DFT results

Calculations on tetragonal NiRu in P4/mmm, No. 123 (lattice fixed to that of NiFe) with AM05+SOC yield a density of electronic states g(E) within roughly 0.2 eV on either side of the Fermi level of 1.165 states/eV per atom and a highest spin magnetic moment among all atomic sites of 0.000 μB.

Calculations on tetragonal Li2MgSn in P4/mmm, No. 123 with PBE (remark: without LO-TO splitting) yield a highest phonon wavenumber at q = 0 (without LO–TO splitting) of 342 cm^-1.

Calculations on Ga2AlPAs2 in P3m1 (-1.5% biaxial strain in the (11-20) plane) with MACE-MPA-0 (machine-learned potential) yield a volume of 22.1 Å3/atom.

With HSE06, we obtain for monoclinic Y2Ga3Al3N8 in Pm, No. 6 a theoretical lowest direct bandgap of 3.728 eV.

With PET-OMat-S (machine-learned potential), we obtain for Li2TlIn in F-43m a min. optical phonon freq. at Γ (imag. as negative) of 84.17 cm^-1.

Calculations on tetragonal Ba2ScTaO6 in P4/mmm, No. 123 with SevenNet-0 (machine-learned potential) yield an elastic modulus C44 of 83.47 GPa, a VRH Poisson's ratio of 0.242, a longitudinal wave velocity of the polycrystalline aggregate of 6.104 km s⁻¹, a polycrystalline shear wave velocity of 3.561 km s⁻¹ and a Debye temperature from elastic constants of 483.0 K.

With MACE-MPA-0 (machine-learned potential), we obtain for LaCu3S3 in R-3 (remark: without LO-TO splitting) a highest phonon wavenumber at q = 0 (without LO–TO splitting) of 299 cm^-1.

Calculations on hexagonal Ti3Pd3GeSi2 in P-62m, No. 189 with AM05 yield a volume of 14.8 Å3/atom.

With WC, we obtain for trigonal Co3Cu4Pt in P3m1, No. 156 a magnetic moment of 0.61 Bohr magnetons per atom.

Calculations on rhombohedral Ti2TaNbN4 in R3m, No. 160 ((0001) plane strained biaxially by +1.6%) with r2SCAN yield a density of electronic states g(E) within roughly 0.2 eV on either side of the Fermi level of 0.429 states/eV per atom, an E(ε) − E(0) of 6.613 meV atom⁻¹ and a mean in-plane stress (negative in compression) of 6.699 GPa.

Calculations on monoclinic ordered Ge0.25Si0.75O2 in C2/m, No. 12 ((001) plane strained biaxially by -1.6%) with SevenNet-0 (machine-learned potential) yield a volume of 8.3 Å3/atom.

Calculations on an atomically thin sheet of CaCl2 with PBE yield an ionization energy of 8.40 eV.

With PBEsol, we obtain for rhombohedral ordered Sc0.8Al0.2N in R-3m, No. 166 (-3.6% biaxial strain parallel to (0001), zero out-of-plane strain) a theoretical bandgap energy of 0.00 eV.

With rev-vdW-DF2, we obtain for monoclinic Cu6SnMoS8 in Pm, No. 6 ((001) plane strained biaxially by -1%) a theoretical bandgap energy of 0.17 eV.

Calculations on cubic LaAlO3 ((111) plane strained biaxially by +4.5%) with PBEsol (remark: without LO-TO splitting) yield a highest phonon wavenumber at q = 0 (without LO–TO splitting) of 616 cm^-1.

With PBEsol, we obtain for CsAgF3 in I4/mcm (+0.8% biaxial strain in the (001) plane) a density of electronic states g(E) within roughly 0.2 eV on either side of the Fermi level of 0.221 states/eV per atom, an E(ε) − E(0) of 0.260 meV atom⁻¹ and a mean in-plane stress (negative in compression) of 0.386 GPa.

Calculations on monoclinic TaSi5C3Ge3 in Pm, No. 6 with PBEsol yield an E_f of 0.27 eV atom⁻¹.

With MACE-MPA-0 (machine-learned potential), we obtain for orthorhombic LaPb2NbO6 in Amm2, No. 38 a volume of 18.7 Å3/atom.

Calculations on monoclinic TaNbSe3 in P21/m, No. 11 (pressure: 6 GPa) with r2SCAN+rVV10 yield a theoretical bandgap energy of 0.00 eV.

With PBEsol, we obtain for AuCuHg2Si2 in F222 (at 5 GPa) a density of electronic states g(E) within roughly 0.2 eV on either side of the Fermi level of 0.349 states/eV per atom.

With PBEsol, we obtain for orthorhombic Sc2YGaN4 in Pmmm, No. 47 (lattice fixed to that of Sc2InGaN4) an average distance from each atom to its closest neighbor of 2.180 Å and an average Y-site bond length (6 nearest neighbors) of 2.300 Å.

Calculations on TaNbO5 in I4mm with PBE (remark: doubtful: it includes the strain energy of another functional's geometry) yield an E_f of -2.69 eV atom⁻¹.

Calculations on tetragonal PbSn4S5 in I4/mmm, No. 139 ((001) plane strained biaxially by -0.75%) with PET-OMAD-S (machine-learned potential) yield an E(ε) − E(0) of 1.394 meV atom⁻¹ and a mean in-plane stress (negative in compression) of -1.263 GPa.

Calculations on anatase-type ZrO2 in I41/amd, No. 141 with PBEsol (remark: without LO-TO splitting) yield a highest phonon wavenumber at q = 0 (without LO–TO splitting) of 616 cm^-1. Experiment gives ZrO2 (monoclinic, P21/c) a highest zone-centre phonon of 757 cm⁻¹ (highest Raman-active mode, Raman spectroscopy).

With PBE, we obtain for novgorodovaite (CaCH2O3Cl) (+2% biaxial strain parallel to (001), zero out-of-plane strain) an E(ε) − E(0) of 3.307 meV atom⁻¹ and a mean in-plane stress (negative in compression) of 2.439 GPa.

With PBEsol, we obtain for wurtzite MgTe in P63mc, No. 186 ((0001) plane strained biaxially by -1%) a volume of 33.6 Å3/atom. Measurements on unstrained MgTe (P63mc) find a volume of 33.00 Å³/atom (diffraction).

Calculations on BeO in F-43m with PET-MAD-S 1.6 (machine-learned potential) yield a volume of 6.8 Å3/atom. In experiments on BeO (P63mc), the volume is 6.90 Å³/atom (diffraction).

Calculations on orthorhombic CuFeCoAu in Pmm2, No. 25 ((001) plane strained biaxially by -0.8%) with PBE yield a volume of 13.4 Å3/atom.

Calculations on B1 PbSe with r2SCAN yield an E_f of -0.68 eV atom⁻¹. In the lab, PbSe (Fm-3m) shows a formation enthalpy of -99.5 kJ/mol (298.15 K, recalculated from 473-573 K data, electrochemical cell).

With CHGNet 0.3.0 (machine-learned potential), we obtain for tetragonal Ca2TiVO6 in P4/mmm, No. 123 (pressure: 1.5 GPa) a volume of 11.5 Å3/atom.

With PBE, we obtain for rhombohedral ZrSi3O8 in R3m, No. 160 (pressure: 1.5 GPa) a lattice constant a of 5.440 Å, a c of 28.03 Å, a crystallographic density D_x of 2.104 g/cm3 and an average distance from each atom to its closest neighbor of 1.642 Å.

Calculations on monoclinic Lu2TaNbO8 in P2, No. 3 with LAK yield an electron effective mass of 4.09 m_0.